| Crystal | Symmetry | Method | Volume per atom [Å^3/atom] | experimental value |
|---|---|---|---|---|
| LaMg4 | Fmmm, orthorhombic | DFT (PBEsol) | 27 | - |
| BaSrHfTiO6 | F-43m, cubic | DFT (PBEsol) | 13 | - |
| HfTaC2 | P4/mmm, tetragonal | DFT (PBEsol) | 12 | - |
| TaMo2SbN2 | P4mm, tetragonal | PET-OMAD-S (machine-learned potential) | 13 | - |
| KCu3S2 | C2/m, monoclinic | PET-OMAD-S (machine-learned potential) | 17 | volume 18.23 Å³/atom (diffraction) |
| Si2CGe | P3m1 | WC | 15 | - |
| KFe2As2 | I4/mmm | DFT (PBEsol) | 19 | - |
| Ga2SeS | P3m1, trigonal | PBE+D3(BJ) | 23 | - |